DFT results

CsCd4P3 in R-3m
functional: r²SCAN
theoretical smallest direct gap: 0.323 eV

AlInN2 in Pmn21, (100) face, 6.6 Å slab
functional: HSE06@PBE
theoretical smallest direct gap: 2.422 eV
expt.: Al0.5In0.5N (alloy, wurtzite, P63mc): optical gap = 2.56 eV (film, sputtered on sapphire, degenerate n-type 10^20-10^21 cm-3, Burstein-Moss shifted)

CdPbTe2 in R3m, ultrathin sheet, 2-layer stack
functional: HSE06@PBE
remark: doubtful: the k-mesh, or the interpolation on it, may be too coarse
theoretical smallest direct gap: 1.393 eV

NaCl-type BaTe
functional: HSE
theoretical smallest direct gap: 2.640 eV

BiSbSe2Te in R3m, ultrathin sheet, 1-layer-thick film
functional: TPSS
theoretical smallest direct gap: 1.306 eV
expt.: bulk BiSbSe2Te (tetradymite solid solution, R-3m): band gap = 0.3 eV (77 K, scanning tunneling spectroscopy)

Al5GaP2As4 in Cm, (010) face, 18.0 Å slab
functional: PBEsol+D3(BJ)
theoretical smallest direct gap: 1.415 eV

MgZnO2 in P3m1
functional: r²SCAN
theoretical smallest direct gap: 2.292 eV
expt.: MgZnO2 (alloy, P63mc): band gap = 4.5 eV (film)

GaInSSe in R3m
functional: PBE+D3(BJ)
theoretical smallest direct gap: 0.765 eV

hexagonal-diamond Ge in P63/mmc, (10-10) surface, 6.9 Å film, hydrogen-capped
functional: HSE
theoretical smallest direct gap: 1.624 eV

Pb2SSe in R-3m
functional: GGA-PBEsol
remark: doubtful: the gap is so narrow that the bands may be crossed or inverted
theoretical smallest direct gap: 0.116 eV
expt.: PbS0.5Se0.5 (alloy, Fm-3m): band gap = 0.33 eV (300 K)

Na4SSe in P4/mmm, (101) face, 7.7 Å slab
functional: PBE+D3(BJ)
theoretical smallest direct gap: 2.240 eV

2H-SnS2, ultrathin sheet, 3-layer stack
functional: B3LYP
theoretical smallest direct gap: 2.910 eV
expt.: bulk SnS2 (CdI2 type (C6), P-3m1): smallest direct gap = 2.88 eV (direct transition, optical absorption)

α-Ga2O3 in R-3c, (0001) face, 13.4 Å slab
functional: HSE06@PBE
theoretical smallest direct gap: 4.565 eV
expt.: bulk Ga2O3 (corundum, R-3c): smallest direct gap = 5.32 eV

orthorhombic perovskite ScLaO3, (100) face, 8.7 Å slab
functional: GGA-PBEsol
theoretical smallest direct gap: 3.639 eV
expt.: bulk ScLaO3 (Pnma): band gap = 6.0 eV (onset of optical conductivity)

ZnMgCl4 in C2/m, ultrathin sheet, 2-layer stack
functional: PBE+D3(BJ)
theoretical smallest direct gap: 4.578 eV

GeSiO4 in P21, (100) surface, 8.8 Å film
functional: RPBE
theoretical smallest direct gap: 1.484 eV

2H-WTe2
functional: HSE06@PBE
theoretical smallest direct gap: 1.527 eV

CsI, (001)-oriented slab, approximately 12 Å thick, with Rb on the outermost Cs sites
functional: HSE06@PBE
theoretical smallest direct gap: 4.633 eV

α-quartz SiO2, (0001) face, 9.2 Å slab
functional: HSE03
theoretical smallest direct gap: 4.982 eV
expt.: bulk SiO2 (P42/mnm): optical gap = 8.75 eV (single crystal, 290 K, optical absorption threshold)

Zr2Hf3S10 in C2/m
functional: HSE06@PBE
theoretical smallest direct gap: 2.017 eV

Al2Ga3As5 in Imm2, (100) face, 4.1 Å slab
functional: GGA-PBE
theoretical smallest direct gap: 1.770 eV
expt.: Al0.40Ga0.60As (alloy, F-43m): band gap = 1.92 eV (film, 296 K, band-edge photoluminescence peak energy, composition by AES)

ZnO in F-43m
functional: AM05
theoretical smallest direct gap: 0.626 eV
expt.: band gap = 3.27 eV (zinc blende)

orthorhombic SnSe in Pnma, ultrathin sheet, 2-layer stack
functional: HSE
theoretical smallest direct gap: 1.521 eV
expt.: bulk SnSe (orthorhombic layered Pmcn, Pnma): smallest direct gap = 1.05 eV (300 K, polarised white-light reflection/transmission)

HfO2 in Pbca, (001) surface, 10.2 Å film
functional: GGA-PBE
theoretical smallest direct gap: 3.724 eV
expt.: bulk HfO2 (monoclinic, P21/c): smallest direct gap = 5.61 eV (powder, 300 K, diffuse reflectance)

Hg3SSeTe in P3m1, (11-20) face, 8.9 Å slab
functional: HSE
theoretical smallest direct gap: 1.341 eV

rutile ZnF2 in P42/mnm
functional: HSE06@PBE
theoretical smallest direct gap: 6.093 eV
expt.: band gap = 7.0 eV

CdTeMoO6 in P-421m, sheet, 1 layer
functional: HSE06@PBE
theoretical smallest direct gap: 4.784 eV
expt.: bulk CdTeMoO6 (tetragonal, P-421m): band gap = 3.59 eV

BaCsI3 in Pnma
functional: HSE06@PBE
theoretical smallest direct gap: 4.713 eV

GaF3 in R-3c
functional: HSE06@PBE
theoretical smallest direct gap: 7.062 eV
expt.: band gap = 9.8 eV

CaC2-II in C2/c, (010) face, 8.2 Å slab
functional: GGA-PBE
theoretical smallest direct gap: 1.995 eV

vacancy-ordered double perovskite SnCs2Cl6 in Fm-3m, (110) face, 7.3 Å slab
functional: HSE06@PBE
theoretical smallest direct gap: 4.318 eV
expt.: bulk SnCs2Cl6 (Fm-3m): optical gap = 4.39 eV (powder, UV-vis absorption edge)

Ga2InP3 in Cmc21, (110) face, 7.8 Å slab
functional: HSE06@PBE
theoretical smallest direct gap: 2.546 eV